DFT results

Calculations on Ni3InSn2 (space group P6/mmm, no. 191) (+3% biaxial strain in the (0001) plane, other dimensions held) with DFT-HSE06 yield a calculated band gap Eg of 0.00 eV.
Calculations on HfCo3 (space group Pm-3m) with DFT-r2SCAN yield a ΔHf of -0.11 eV per atom.
Calculations on Nb2Ni (space group I4/mcm, no. 140) with PET-OMat-S (machine-learned potential) yield a volume of 15.8 Å³/atom.
With MS0, we obtain for CaSrAgGa (space group F-43m, no. 216) a volume of 27.3 Å³/atom.
With DFT-r2SCAN, we obtain for InGa3P3As (space group R3m, no. 160) (-1.5% biaxial strain in the (0001) plane, other dimensions held) a calculated smallest valence-to-conduction band gap at the same k-point of 0.874 eV.
Calculations on NbTiMo2 (space group Imm2) with r²SCAN+SOC yield a volume of 16.3 Å³/atom.
With DFT-PBEsol, we obtain for Ti2As (space group P4/nmm, no. 129) (on the lattice of Sc2As) an average DOS within approximately ±0.2 eV of the Fermi level of 1.168 states/eV per atom.
Calculations on MgTiAgIn (space group P4mm, no. 99) with SG4 (remark: without LO-TO splitting) yield a highest Γ-point phonon frequency of 223 1/cm.
Calculations on Ga3Al2P4Sb (space group R3m, no. 160) with MACE-MPA-0 (machine-learned potential) yield a ΔHf of -0.41 eV per atom.
With DFT-PBEsol, we obtain for NiPtSn2 (space group P-3m1, no. 164) a c13 of 95.99 GPa, a c33 of 252.8 GPa, a c44 of 77.92 GPa, a ν (Hill average) of 0.331, an isotropic aggregate VP of 4.300 km/s and a polycrystalline shear wave velocity of 2.161 km/s.
With DFT-r2SCAN, we obtain for Au2HgTe2 (space group Pmmn) a volume of 25.7 Å³/atom.
When BN (hexagonal (layered), P63/mmc) is measured, the smallest direct gap is 6.42 eV (film, 300 K, photocurrent excitation spectroscopy). Calculations on rhombohedral BN with DFT-HSE06 yield a calculated smallest valence-to-conduction band gap at the same k-point of 6.104 eV.
Calculations on Ga2PBi (space group P-4m2, no. 115) with LC-ωPBE yield a calculated smallest valence-to-conduction band gap at the same k-point of 4.114 eV.
With DFT (LDA), we obtain for Ba2Sr2O3 (space group Cmm2, no. 35) (remark: doubtful: the gap is so narrow that the bands may be inverted) an electron band mass of 0.26 m₀.
Calculations on Mg3CdZn4S8 (space group P3m1, no. 156) with optB86b-vdW yield a calculated smallest valence-to-conduction band gap at the same k-point of 1.723 eV.
With DFT-PBEsol, we obtain for L12 Cu3Al (remark: without LO-TO splitting) a highest Γ-point phonon frequency of 306 1/cm.
With DFT-r2SCAN, we obtain for Pd2PtIn3 (space group P-3m1) a lattice parameter a of 4.613 Å, a c-axis lattice parameter of 5.723 Å, a D_calc of 11.85 g/cm³ and a mean nearest-neighbor separation of 2.795 Å.
Calculations on Be2Cd3STe4 (space group R3m) with DFT-PBEsol yield an electron band mass of 0.13 m₀.
With DFT-PBEsol, we obtain for K4Li4Se3S (space group I4mm, no. 107) a ΔHf of -1.23 eV per atom.
With HSE03+SOC, we obtain for Cd2GeSiP4 (space group I-4) (on the lattice of Cd2GeSiAs4) a calculated smallest valence-to-conduction band gap at the same k-point of 1.192 eV.
With DFT-PBEsol, we obtain for CsKIn2Pb2 (space group P4mm, no. 99) a c44 of 5.35 GPa, a ν (Hill average) of 0.280, an isotropic aggregate VP of 2.077 km/s, a polycrystalline shear wave velocity of 1.148 km/s and a Debye characteristic temperature from elastic data of 114.4 K.
Calculations on HfTiCu (space group P4/nmm, no. 129) with DFT-r2SCAN yield a lowest optical phonon frequency at Γ (imaginary shown as negative) of 75.48 1/cm.
Calculations on CaTiPt2Ge (space group I-4m2) with HISS yield a bulk elastic modulus of 129 GPa.
With DFT-r2SCAN, we obtain for HfVW (space group P3m1, no. 156) a D_calc of 13.59 g/cm³, a mean nearest-neighbor separation of 2.719 Å, a lattice parameter a of 4.468 Å, a c-axis lattice parameter of 2.920 Å and an average distance from the Hf site to its 14 nearest neighbors of 2.973 Å.
Calculations on Au8SeF6 (space group R-3, no. 148) with DFT-r2SCAN yield an average DOS within approximately ±0.4 eV of the Fermi level of 0.288 states/eV per atom.
Calculations on Sr2AuCuAs2 (space group P-6m2, no. 187) with DFT-HSE06 yield a VRH shear modulus G of 38.54 GPa, a polycrystalline Young's modulus (Hill) of 95.15 GPa, a c11 of 141.3 GPa, a c12 of 50.78 GPa, a c13 of 24.94 GPa and a c33 of 82.03 GPa.
With DFT-PBEsol, we obtain for RbAuSe2 (space group P4/mbm, no. 127) a bulk elastic modulus of 23 GPa.
When ZnTe (F-43m) is measured, the formation enthalpy is -28.1 kcal/mol (298 K). Calculations on sphalerite ZnTe with SOGGA yield a ΔHf of -0.35 eV per atom.
With DFT-PBEsol, we obtain for Pd2AgZn (space group P4/mmm, no. 123) a Debye characteristic temperature from elastic data of 294.6 K.
Calculations on Li2AgSbS4 (space group I-42m, no. 121) (on the lattice of Li2AgAsS4) with DD-RSH-CAM yield a calculated smallest valence-to-conduction band gap at the same k-point of 3.216 eV.
Calculations on Mg2AuGaS4 (space group I-42m, no. 121) with DFT-PBEsol yield a volume of 21.6 Å³/atom.
Calculations on MgZrIrTl (space group F-43m, no. 216) with DFT-HSE06 yield an electron band mass of 0.89 m₀.